First-principles data

With PBE, we obtain for YScAl4N6 (Cm) (+1.5% biaxial strain in the (001) plane) a m_h* (harmonic average over directions) of 0.508 m0, a strain energy of 3.527 meV atom⁻¹ and a mean in-plane stress (negative in compression) of 3.815 GPa.
Calculations on Co3Cu3Cd2N2 (P-4m2) (+0.8% biaxial strain in the (001) plane) with PBE yield a D(E) averaged from about 0.2 eV below to about 0.2 eV above E_F of 0.455 states/eV per atom, a spin polarisation of the electronic states near the Fermi level of -41.59 %, a maximum atom-resolved spin moment of 1.015 μ_B, a strain energy of 1.176 meV atom⁻¹ and a mean in-plane stress (negative in compression) of 2.001 GPa.
As measured, Na3Sb (α, P63/mmc) at ambient pressure has a band gap of 1.1 eV. Calculations on Na3As-type Na3Sb (6 GPa) with HSE06@PBE yield a calculated E_g^dir of 1.659 eV.
Calculations on WSe3 (P6/mmm) with PBE yield a D(E) averaged from about 0.4 eV below to about 0.4 eV above E_F of 0.734 states/eV per atom.
Calculations on rock-salt TaC (Fm-3m) with LDA (remark: without LO-TO splitting) yield a maximum zone-center phonon frequency (no LO-TO splitting) of 575 cm-1.
Calculations on half-Heusler TaFeSb (biaxial ε_∥ = -0.5%, (001) plane) with GLLB-SC yield a m_h* (harmonic average over directions) of 0.920 m0.
With revPBE, we obtain for monoclinic Cd1 O6 Pb1 S2 (Pm) (biaxial ε_∥ = +0.75%, (001) plane) a calculated E_g^dir of 3.341 eV.
When unstrained Cu2ZnSnS4 (I-4) is measured, the volume is 20.02 Å³/atom (293 K, diffraction). With PBE, we obtain for tetragonal Cu2ZnSnS4 (copper zinc tin sulfide) (I-4) (+1.6% [001] uniaxial strain) a V/N of 20.5 Å^3/atom.
With r2SCAN, we obtain for trigonal intermetallic WMo2 (P-3m1) (remark: without LO-TO splitting) a maximum zone-center phonon frequency (no LO-TO splitting) of 242 cm-1.
With PET-OMat-S (machine-learned potential), we obtain for In2Pb (Fd-3m) an enthalpy of formation of 0.07 eV/atom.
Experimentally, MgS (Fm-3m) has a density of 2.68 g/cm³ (pycnometry). Calculations on hexagonal MgS (magnesium sulfide) (P63mc) with PBEsol yield a crystal density of 2.074 g cm⁻³, a mean nearest-neighbour distance of 2.446 angstrom, a cell length a of 4.003 angstrom, a unit-cell edge length c of 26.02 angstrom and an average Mg-site bond length (4 nearest neighbors) of 2.447 angstrom.
Calculations on Ti2Se3Te (P3m1) (on the lattice of Mo2Se3Te) with rev-vdW-DF2 yield a mean nearest-neighbour distance of 2.573 angstrom and an average Ti-site bond length (6 nearest neighbors) of 2.599 angstrom.